DFT results

Task: estimate the r2SCAN+rVV10 result for Ba1 Ge2 Ni2 O7 (No. 139) (remark: not the ground state).
Answer: volume 11 Å³/atom

Task: estimate the DFT (PBEsol) result for PtFe2Ni (R-3m).
Answer: volume 12 Å³/atom

Q: What does r2SCAN+SOC give for Ga2 La1 Lu1 Zr1 (No. 119) (at 2 GPa)?
A: The volume is 24 Å³/atom.

Q: What does DFT (PBEsol) give for Rh1 Sn2 (No. 225)?
A: The volume is 21 Å³/atom.
As measured, Rh1 Sn2 (I4/mcm) has a volume of 19.37 Å³/atom (diffraction).

Q: What does r2SCAN+rVV10 give for Bi4 S7 Sn1 (No. 164) (under uniaxial strain of +1.2% in the [11-20] direction)?
A: The volume is 26 Å³/atom.

Task: estimate the r2SCAN meta-GGA result for B1 Hf1 (No. 11).
Answer: volume 13 Å³/atom

Q: What does HSE06 hybrid DFT give for Mg2 O4 V1 (No. 12)?
A: The volume is 11 Å³/atom.

Q: What does r2SCAN+SOC give for Al3 Ga1 Sc2 (No. 166)?
A: The volume is 18 Å³/atom.

Task: estimate the r2SCAN meta-GGA result for InGa3P3Sb (P3m1) (at 2 GPa).
Answer: volume 23 Å³/atom

Task: estimate the optB86b-vdW result for La1 Sc1 Si1 (No. 129).
Answer: volume 25 Å³/atom

Q: What does r2SCAN+D3(BJ) give for Cl2 H5 N1 (No. 44)?
A: The volume is 14 Å³/atom.

Q: What does HISS give for CdAg5 (F-43m)?
A: The volume is 20 Å³/atom.

Q: What does PET-OMat-S (machine-learned potential) give for Co1 La1 Si3 (No. 107)?
A: The volume is 17 Å³/atom.

Q: What does r2SCAN+D3(BJ) give for Br5 Cl1 Hf1 Zr1 (No. 8)?
A: The volume is 30 Å³/atom.

Q: What does r2SCAN+D3(BJ) give for Hf2 Pd1 Si2 (No. 71) (at 3 GPa)?
A: The volume is 16 Å³/atom.

Q: What does GFN1-xTB (tight binding) give for Ge1 Si1 (No. 187)?
A: The volume is 23 Å³/atom.